Computed values

According to r2SCAN+rVV10, the (100) surface of hafnium diantimonide (HfSb2) [P4/nmm, No. 129] has a surface energy of 0.91 J/m².
According to DFT-r2SCAN, the (001) surface of HfZr2TiSi6Se2 [P4mm] (remark: on the Si side of (001), next to Si) has an energy of H2's fragments side by side in r2SCAN of -0.67 eV.
According to DFT-r2SCAN, Pt2Si3 [P-6m2, No. 187] has a shear modulus of 45 GPa and a Young's modulus of 123 GPa.
At the DFT-r2SCAN level, ReMnCo2 [Cmcm, No. 63] shows a net moment of 1.78 μB per atom.
According to DFT-r2SCAN, LiCu2Mg2Be2Al3S10 [P21, No. 4] has an electrons' distance to the next band at their edge of 0.38 eV, a holes' least distance to the next band, among the states near their edge of 0.00 eV, a hole mass in the lightest direction of 3.73 mₑ, a hole mass in the heaviest direction of 8.54 mₑ, a distance from the holes' edge to the other spin's of 0.00 eV and a holes' distance to the next band at their edge of 0.03 eV.
At the r2SCAN+rVV10 level, NaPbLaIr6B7N7Te12 [P3, No. 143] shows a shear modulus of 23 GPa and a Young's modulus of 61 GPa.
According to DFT-r2SCAN, BaRu2Si2 [Fddd] has a density of 6.46 g/cm³, an energy above competing phases of -80 meV/atom, a cohesive energy of 5.51 eV/atom and a states at Fermi level of 0.24 per eV per atom.
According to DFT-PBEsol, Ti3P-type Ta3Si has a volume of 16.5 Å³ per atom.
According to r2SCAN+rVV10, Si2O3Cl2 [C2, No. 5] has a bulk modulus of 10 GPa.
According to r2SCAN+rVV10, arsenic(III) telluride (As2Te3) [P-3c1, No. 165] has a bulk modulus of 30 GPa. Experimentally, As2Te3 (C2/m) has a bulk modulus of 24 GPa (powder, high-pressure X-ray diffraction).
According to DFT-r2SCAN, La2NiRuGe2 [P-4m2] has a volume of 21.5 Å³ per atom.
At the DFT-r2SCAN level, the (301) surface of ZrNi4Si2 [P42/mnm, No. 136] (no spin) shows a work function of 4.43 eV.
According to r2SCAN+rVV10, SbAs7S6 [Pm, No. 6] has a net moment of 0.00 μB per atom.
At the rev-vdW-DF2 level, CaZnPbAs2 [R-3m, No. 166] shows a density of 6.18 g/cm³ and an energy above competing phases of 1 meV/atom.
According to band alignment in G0W0 (on r2SCAN's bands), the (001) surface of Na3Pr2YO6 [C2/c] (remark: 4f levels left out) has an ionisation energy by G0W0 of 5.84 eV, an electron affinity by G0W0 of -0.39 eV, a barrier for holes from silicon by G0W0 at the most stable face of -0.10 eV, a limiting barrier from silicon by G0W0 of -0.10 eV and a barrier for electrons from silicon by G0W0 at the most stable face of 5.01 eV.
According to r2SCAN+rVV10, HgCd [P63/mmc, No. 194] has a bulk modulus of 48 GPa.
At the DFT-r2SCAN level, La3Mo2N6 [I4/mmm] shows a surface energy of the lowest termination of the easiest face of 0.96 J/m² and a work function of the lowest termination of the easiest face of 2.96 eV.
At the DFT-r2SCAN level, the (210) surface of CdBeS2 [Pna21, No. 33] shows a surface energy of 0.50 J/m².
According to DFT-r2SCAN, MnP-type cobalt arsenide has an energy of formation of -0.19 eV per atom. Measurements on it find a formation enthalpy of -0.295 eV/atom (CoP type, 298 K).
At the DFT-HSE06 level, Na10SnW3S16 [I-4, No. 82] shows a calculated band gap of 2.26 eV.
According to r2SCAN+U, with faces that a learned potential relaxed and DFT didn't, Cu3VO4 [I-42m] has a formation energy of a 5 nm particle, from slabs that a learned potential relaxed and DFT didn't of -1.290 eV per atom.
According to DFT-r2SCAN, NaFe12Sb6 [P-31m] has a volume of 17.2 Å³ per atom.
At the DFT-r2SCAN level, rock-salt potassium fluoride (face: (1 1 1), rich: K) shows a surface energy of the lowest termination of (111) at the K-rich limit of 0.49 J/m² and a work function of the lowest termination of (111) at the K-rich limit of 2.13 eV.
According to DFT-HSE06, ZrSb2O7 [C2/c, No. 15] has a calculated least direct gap of 3.44 eV and a calculated band gap with spin-orbit coupling of 3.43 eV.